Calculated properties

Q: What does DFT (r2SCAN) give for TaW3 in Immm, no. 71 (remark: without LO-TO splitting)?
A: The highest zone-center phonon is 218 cm-1.

Task: estimate the DFT (PBEsol) result for Ag2MnPbTe4 in I-42m (remark: without LO-TO splitting).
Answer: highest zone-center phonon 230 cm-1

Q: What does MACE-MPA-0 (machine-learned potential) give for CdRhNiSn in F-43m, no. 216 (remark: without LO-TO splitting)?
A: The highest zone-center phonon is 155 cm-1.

Q: What does r²SCAN+D3(BJ) give for Mo2ReSSe5 in Cm, no. 8 ((001)-plane biaxial strain: -2.4%) (remark: without LO-TO splitting)?
A: The highest zone-center phonon is 392 cm-1.

Task: estimate the SevenNet-l3i5 (machine-learned potential) result for Mg3CdO4 in P-6m2 (remark: without LO-TO splitting).
Answer: highest zone-center phonon 564 cm-1

Q: What does DFT (PBEsol) give for Li3Ga in Fm-3m, no. 225 ((110)-plane biaxial strain: -3.6%) (remark: without LO-TO splitting)?
A: The highest zone-center phonon is 440 cm-1.

Q: What does DFT (r2SCAN) give for PdTe5 in P2/m, no. 10 (strained +1.8% in shear between [100] and [010]) (remark: without LO-TO splitting)?
A: The highest zone-center phonon is 176 cm-1.

Task: estimate the DFT (r2SCAN) result for K2CdSiTe4 in I-42m, no. 121 (strained +2.4% in shear between [110] and [001]) (remark: without LO-TO splitting).
Answer: highest zone-center phonon 342 cm-1

Q: What does hybrid DFT (HSE06) give for tungsten(VI) oxide in Pbcn, no. 60 (under 6 GPa pressure) (remark: without LO-TO splitting)?
A: The highest zone-center phonon is 1121 cm-1.

Task: estimate the Stillinger-Weber (force field) result for Cd3ZnSe3Te in Cm, no. 8 (remark: without LO-TO splitting).
Answer: highest zone-center phonon 298 cm-1

Q: What does MACE-MPA-0+D3(BJ) (machine-learned potential) give for Ba3Sn2O7 in Cmmm (remark: without LO-TO splitting)?
A: The highest zone-center phonon is 665 cm-1.

Task: estimate the MACE-MPA-0 (machine-learned potential) result for ScAgZnAl in F-43m (remark: without LO-TO splitting).
Answer: highest zone-center phonon 226 cm-1

Q: What does DFT (PBEsol) give for anti-CdI2-type tantalum hemicarbide (+1.6% (11-20) biaxial strain, out-of-plane dimension fixed) (remark: without LO-TO splitting)?
A: The highest zone-center phonon is 653 cm-1.

Task: estimate the DFT (r2SCAN) result for MgSc3N in Pm-3m, no. 221 (remark: without LO-TO splitting).
Answer: highest zone-center phonon 398 cm-1

Q: What does DFT (r2SCAN) give for KSr2AsO in P4/mmm, no. 123 (remark: doubtful: two programs disagree under PBEsol; without LO-TO splitting)?
A: The highest zone-center phonon is 406 cm-1.

Q: What does DFT (r2SCAN) give for Sr2Bi2O7 in Imma, no. 74 (-1.6% [001] uniaxial strain) (remark: without LO-TO splitting)?
A: The highest zone-center phonon is 681 cm-1.

Q: What does DFT (PBEsol) give for γ-germanium nitride (under 10 GPa pressure) (remark: without LO-TO splitting)?
A: The highest zone-center phonon is 878 cm-1.
As measured, Ge3N4 (Fd-3m) at ambient pressure has a highest zone-centre phonon of 854 cm⁻¹ (polycrystal, Raman).

Q: What does DFT (PBEsol) give for Pt3RhCu2Al6 in I4mm (+1% biaxial strain in the (001) plane) (remark: without LO-TO splitting)?
A: The highest zone-center phonon is 344 cm-1.

Task: estimate the hybrid DFT (HSE06) result for chalcostibite copper antimony disulfide (+2.4% [100] uniaxial strain) (remark: without LO-TO splitting).
Answer: highest zone-center phonon 346 cm-1
When CuSbS2 (chalcostibite, Pnma) is measured, the highest zone-centre phonon is 335 cm⁻¹ (film, Raman).

Task: estimate the PET-MAD-S 1.6 (machine-learned potential) result for CsInF2Cl2 in P4/mmm, no. 123 (remark: without LO-TO splitting).
Answer: highest zone-center phonon 480 cm-1

Task: estimate the DFT (PBEsol) result for ordered AgTe0.5S0.5 in Cmc21, no. 36 (remark: without LO-TO splitting).
Answer: highest zone-center phonon 268 cm-1

Q: What does hybrid DFT (HSE06) give for Ag2CdSnS3Se in Cm, no. 8 (remark: without LO-TO splitting)?
A: The highest zone-center phonon is 337 cm-1.

Q: What does DFT (r2SCAN) give for CsAu2PSe4 in I222, no. 23 (under 1.5 GPa pressure) (remark: without LO-TO splitting)?
A: The highest zone-center phonon is 428 cm-1.

Q: What does hybrid DFT (HSE06) give for CaAu4ZnIn in I-4m2, no. 119 (remark: without LO-TO splitting)?
A: The highest zone-center phonon is 207 cm-1.